[r²SCAN+D3(BJ)] copper indium iodide CuInI₄ (C2/m), at a pressure of 2 GPa: volume = 30.9 Å³ per atom
[r²SCAN] tantalum tungsten molybdenum carbide TaWMo₂C₄ (P3m1), at a pressure of 4.5 GPa: volume = 10.5 Å³ per atom
[r²SCAN] Sn7SSe5Te (R3m): volume = 28.1 Å³ per atom
[r²SCAN] Mg-Ga-Sn compound Mg₄GaSn₅ (P4/mmm), uniaxially strained by +3% along [110]: volume = 23.4 Å³ per atom
[rev-vdW-DF2] WPtS4 (P-3m1): volume = 18.5 Å³ per atom
[vdW-DF2] CaCuAs (P63/mmc): volume = 21.8 Å³ per atom
[HSE] Os2As2TeSe (P-1): volume = 18.7 Å³ per atom
[SevenNet-0 (machine-learned potential)] Co-Al compound Co₃Al₂ (P4/mmm), +0.5% (001) biaxial strain: volume = 11.6 Å³ per atom
[rev-vdW-DF2] Sc₂SeTe₂ (R3m): volume = 27.4 Å³ per atom
[r²SCAN] monoclinic Cu2SiS3 (Cc), +1.5% biaxial strain in the (001) plane: volume = 17.8 Å³ per atom
[HSE] hafnium titanium nickel germanide Hf₂TiNi₄Ge₄ (Immm): volume = 14.4 Å³ per atom
[PET-OMAD-S (machine-learned potential)] iridium platinum palladium silicide IrPt₂PdSi₄ (Pm): volume = 14.6 Å³ per atom
[PET-OMat-S (machine-learned potential)] Hf-V-Pd compound HfVPd₁₀ (C2/m): volume = 15.4 Å³ per atom
[GGA-PBEsol] Ni (I4/mmm): volume = 10.5 Å³ per atom [experiment: Ni (Fm-3m): volume 10.94 Å³/atom (diffraction)]
[GGA-PBEsol] MnHg₃S₂Te₂ (R-3m): volume = 22.7 Å³ per atom
[PET-OMat-S (machine-learned potential)] gamma''-NbNi3 (I4/mmm), +1% uniaxial strain along [001]: volume = 12.4 Å³ per atom [experiment: unstrained NbNi3 (I4/mmm): volume 12.14 Å³/atom (diffraction)]
[GGA-PBEsol] HfZr₂PtAu₂Al₃ (Amm2), -1.5% (001) biaxial strain: volume = 17.6 Å³ per atom
[HSE] CdO (Fm-3m), -1% biaxial strain in the (110) plane: volume = 12.9 Å³ per atom [experiment: unstrained CdO (Fm-3m): volume 12.94 Å³/atom (diffraction)]
[PET-OMat-S (machine-learned potential)] hafnium cobalt nickel germanide Hf₄CoNi₃Ge₄ (I-42m), +2% (001) biaxial strain: volume = 15.9 Å³ per atom
[GGA-PBEsol] HgZn₅S₅Se (P3m1): volume = 20.7 Å³ per atom
[r²SCAN] barium molybdenum selenide BaMoSe₃ (P6₃/mmc), at a pressure of 4 GPa: volume = 24.4 Å³ per atom
[GGA-PBEsol] In₂Al₄N₅As (P3m1): volume = 13.7 Å³ per atom
[r²SCAN] copper silver selenide CuAgSe₃ (C2): volume = 21.7 Å³ per atom
[GGA-PBEsol] Ce-Sn compound CeSn (P6₃/mmc): volume = 31.6 Å³ per atom
[MS-PBEl] NpN (Fm-3m): volume = 13.9 Å³ per atom
[r²SCAN] Ge₈Bi₂AsP₃ (Pm): volume = 20.8 Å³ per atom
[MACE-MPA-0 (machine-learned potential)] VIrCoGe (P4mm): volume = 13.1 Å³ per atom
[r²SCAN+D3(BJ)] GeS (Imma), at a pressure of 1.5 GPa: volume = 24.5 Å³ per atom [experiment: GeS (Pnma) at ambient pressure: volume 20.54 Å³/atom (diffraction)]
[GGA-PBEsol] Pd₈TeSe (C2), +1% (001) biaxial strain: volume = 15.7 Å³ per atom
[DFT-LDA] Hg₃Sn₂Se₂Te₃ (C2/m): volume = 26.4 Å³ per atom
[r²SCAN-L] Sr-Ir compound Sr₂Ir (Fm-3m): volume = 31.8 Å³ per atom
[r²SCAN] Ca₂LaYAl₄Si₄ (C2/m): volume = 22.0 Å³ per atom